DFT results

According to r2SCAN+rVV10, CaMgSb (I4/mmm) has an atomic volume of 26 A^3/atom. According to HSE, CsTi₂O₃F₃ (F4̄3m) has an atomic volume of 15 A^3/atom. According to r²SCAN, intermetallic CaCu₂ (Imma) has an atomic volume of 18 A^3/atom. According to GGA-PBEsol, lutetium cobalt boride (LuCo₃B₂) (P6/mmm) has an atomic volume of 10 A^3/atom. As measured, LuCo3B2 (P6/mmm) has a volume of 10.77 Å³/atom (diffraction). According to r²SCAN, SmO(OH) (P2₁) has an atomic volume of 12 A^3/atom. According to r2SCAN+rVV10, TlBiSb (P63/mmc) has an atomic volume of 30 A^3/atom. According to r²SCAN, intermetallic CoCuAl (P4mm) has an atomic volume of 12 A^3/atom. According to r2SCAN+D4, Zr2Se3 (R3m) has an atomic volume of 24 A^3/atom.